Crystal	Space group	System	Theory	Remark	Result	experiment
Cr₄Co₈Sn₃Si	R3̄m	-	GGA-PBEsol	doubtful: the average over energy may be far from the value at the Fermi level itself, and can even change the other way	electron spin polarization in an energy window around EF 72.35 %	-
gallium(II) selenide (GaSe)	Fm3̄m	-	GGA-PBEsol	-	D(E) averaged from about 0.2 eV below to about 0.2 eV above EF 0.400 states/eV per atom; mean Fermi speed 10.20 10⁵ m/s; ΔE relative to I4/mmm 5.12 meV per atom	-
Mn₄FePtNi₄	P4mm	+1.6% biaxial strain in the (001) plane	optB88-vdW	-	D(E) averaged from about 0.2 eV below to about 0.2 eV above EF 0.800 states/eV per atom; electron spin polarization in an energy window around EF -14.28 %; highest spin magnetic moment among all atomic sites 3.404 Bohr magnetons	-
MgAl₂Se₄	Aem2	-	MS-PBEl	-	electron effective mass m* 0.34 m₀	-
C24H12B2N4S4	P-1	at 1 GPa	rVV10	-	cell volume per atom 11 Å3/atom	C24H12B2N4S4 (P-1) at ambient pressure: volume = 12.53 Å³/atom (173 K, diffraction)
InGeTe₃	P3̄1m	-0.5% biaxial strain in the (0001) plane	r²SCAN+rVV10	-	E_strain 0.537 meV per atom; direction-averaged in-plane stress σip (positive for tension) -0.492 GPa	-
PdNiSi₂	P4mm	-	SevenNet-l3i5 (machine-learned potential)	doubtful: it relaxed to a cell whose proportions differ from the given one's by over 8%	c11 167.2 GPa; c12 172.8 GPa; c13 185.6 GPa; c33 357.8 GPa; c44 69.42 GPa	-
MgIrNiGa	F4̄3m	-	GGA-PBEsol	without LO-TO splitting	highest phonon wavenumber at q = 0 (without LO–TO splitting) 339 1/cm	-
Mn3Al2Si	Cmmm	-	GGA-PBEsol	-	formation energy per atom -0.3 eV per atom	-
IrCo₄Al₅	P4/mmm	-	HSEsol	-	theoretical E_gap 0.0 eV	-
Ta₂GaSe₂	R3̄m	-	rev-vdW-DF2	-	cell volume per atom 20 Å3/atom	-
UBi2	P4/nmm	-	HSE	not the ground state	cell volume per atom 30 Å3/atom	volume = 29.33 Å³/atom (diffraction)
BaCuSn2	Cmcm	-	DFT-LDA	-	D(E) averaged from about 0.2 eV below to about 0.2 eV above EF 0.442 states/eV per atom	-
In₃AlN₂As₂	Pmm2	-	LAK	-	D(E) averaged from about 0.2 eV below to about 0.2 eV above EF 0.120 states/eV per atom	-
CdSnAsP	P1	-	SG4	doubtful: it includes the strain energy of another functional's geometry	energy relative to the I212121 ordering 2.769 meV per atom	-
Y3ScGeBiTe2	Pm	-	r²SCAN+SOC	-	formation energy per atom -1.3 eV per atom	-
LiHfPd₂	Fm3̄m	on the lattice of MgHfPd2	r²SCAN	-	c44 28.18 GPa; Poisson's ratio (Voigt–Reuss–Hill average) 0.409; longitudinal acoustic velocity (polycrystalline average) 3.511 km/s; polycrystalline transverse sound velocity 1.380 km/s; θD from elastic constants 181.1 K	-
TiNi₃	Pmmn	-	GGA-PBEsol	-	formation energy per atom -0.5 eV per atom	TiNi3 (P63/mmc): formation enthalpy = -140.3 kJ/mol
NaAcPb₂S₄	F222	-	HSE	-	theoretical E_gap 1.7 eV	-
C₃₀H₃₆Br₂N₂O₄	P1̄	-	r²SCAN+D3(BJ)	doubtful: the cell isn't fully relaxed	electron effective mass m* 5.90 m₀	-
double perovskite strontium aluminum tantalate	Fm3̄m	+1.5% biaxial strain in the (110) plane	r²SCAN0	-	theoretical E_gap 6.1 eV	-
Mo₄Cr₃WMn₄Ga₄	P4̄3m	-	r²SCAN	doubtful	net spin moment 1.2 μB/atom	-
CsCdN₃O₆	R3	-	MACE-MPA-0 (machine-learned potential)	-	cell volume per atom 16 Å3/atom	volume = 14.77 Å³/atom (diffraction)
Hf₆NO	P3̄	-	LAK	-	D(E) averaged from about 0.4 eV below to about 0.4 eV above EF 0.424 states/eV per atom	-
C₂CuN₂Se₂	C2/m	-	HSE06+D3(BJ)	-	net spin moment 0.1 μB/atom	-
SiSe₃	P2₁/m	-	HSE	doubtful: it includes the strain energy of another functional's geometry	formation energy per atom -0.1 eV per atom	-
LiNbIrAl	P4₂22	-	r²SCAN	-	ρ 8.922 g/cc; average nearest-neighbor distance ⟨dNN⟩ 2.687 Å; a 5.815 Å; c-axis lattice parameter 7.023 Å	-
UNi6Ge6	P6/mmm	-	rVV10	-	D(E) averaged from about 0.4 eV below to about 0.4 eV above EF 0.980 states/eV per atom; electron spin polarization in an energy window around EF 28.18 %; highest spin magnetic moment among all atomic sites 1.854 Bohr magnetons	-
alpha-boric oxide	-	-	GLLB-SC	-	theoretical E_gap 10.9 eV	band gap = 9.0 eV (α, hexagonal)
W₂CoNiAl₄	P4mm	-	vdW-DF3-opt1	-	D(E) averaged from about 0.2 eV below to about 0.2 eV above EF 0.557 states/eV per atom	-
Mg₂Ga₂S₅	P3̄m1	-	sX-LDA	-	theoretical E_gap 2.1 eV	-
KGaSe₂	I4̄2d	-	DFT-LDA	-	electron effective mass m* 0.24 m₀	-